First-principles data

r2SCAN predicts that Mn$_{5}$Ge$_{3}$N [#193] has an average volume per atom of 13.3 Å3/atom.

r2SCAN+rVV10 predicts that Ca2SbCl [I41/amd] has an average volume per atom of 29.1 Å3/atom.

r2SCAN predicts that Ti$_{4}$VN$_{5}$ [#139] (spin-restricted) has an average volume per atom of 9.3 Å3/atom.

r2SCAN+rVV10 predicts that CoMoCl$_{5}$ [#85] has an average volume per atom of 22.3 Å3/atom.

r2SCAN predicts that Y$_{2}$CoRu$_{3}$ [#166] has an average volume per atom of 17.1 Å3/atom.

r2SCAN gives CaNH [Pnma] an average volume per atom of 11.4 Å3/atom.

Experimentally, W2MnB2 (P4/mbm) has a volume of 10.58 Å³/atom (diffraction). r2SCAN predicts that W2MnB2 [Cmmm] has an average volume per atom of 10.8 Å3/atom.

vdW-DF-cx predicts that LiPb2NbO5 [I4mm] has an average volume per atom of 15.9 Å3/atom.

r2SCAN+rVV10 gives Ti$_{2}$NiBeGe$_{2}$ [#115] an average volume per atom of 13.5 Å3/atom.

r2SCAN+rVV10 predicts that monoclinic Br2I4PdTl2 [P21/c, no. 14] has an average volume per atom of 34.2 Å3/atom.

r2SCAN+rVV10 gives Co$_{2}$HfSi [#62] an average volume per atom of 13.1 Å3/atom.

r2SCAN gives KB$_{3}$F$_{9}$(BF$_{4}$) [#146] an average volume per atom of 13.8 Å3/atom.

r2SCAN+U predicts that NiMnO(PO4) [C2/c] has an average volume per atom of 10.9 Å3/atom.

r2SCAN gives HfMnCo$_{2}$H [#71] an average volume per atom of 11.7 Å3/atom.

r2SCAN+U predicts that Li$_{2}$Fe$_{3}$VO$_{8}$ [#44] has an average volume per atom of 10.2 Å3/atom.

PBE gives Ta$_{3}$Ni$_{4}$Be$_{2}$Si$_{2}$ [#71] an average volume per atom of 12.5 Å3/atom.

Experimentally, B2PrRu3 (P6/mmm) has a volume of 13.38 Å³/atom (diffraction). PBE gives hexagonal B2PrRu3 [P6/mmm, no. 191] an average volume per atom of 13.7 Å3/atom.

r2SCAN+U gives Li$_{10}$Fe$_{9}$O$_{19}$ [#2] an average volume per atom of 9.0 Å3/atom.

r2SCAN predicts that LaZnH [P4/mmm] has an average volume per atom of 17.7 Å3/atom.

In experiments on RbAuTe (P63/mmc), the volume is 32.81 Å³/atom (diffraction). PBE predicts that RbAuTe [P63/mmc] has an average volume per atom of 35.2 Å3/atom.

r2SCAN+U predicts that Co$_{2}$SbO$_{6}$ [#162] has an average volume per atom of 9.4 Å3/atom.

Measurements on Li2CdGeS4 (Pmn21) find a volume of 21.10 Å³/atom (296 K, diffraction). HSE06 gives Li2CdGeS4 [Pmn21] an average volume per atom of 21.4 Å3/atom.

r2SCAN+rVV10 gives Li2BaSiSe4 [I-42m] an average volume per atom of 24.8 Å3/atom.

PBE predicts that K2CrS2 [Immm] has an average volume per atom of 25.6 Å3/atom.